How well do first-principles methods describe KHgP3O9 (P212121)?

Volume
- calculated, r2SCANh: 13.99 Å³/atom
- calculated, DFT (r2SCAN): 14.04 Å³/atom
- expt.: 13.96 Å³/atom (diffraction)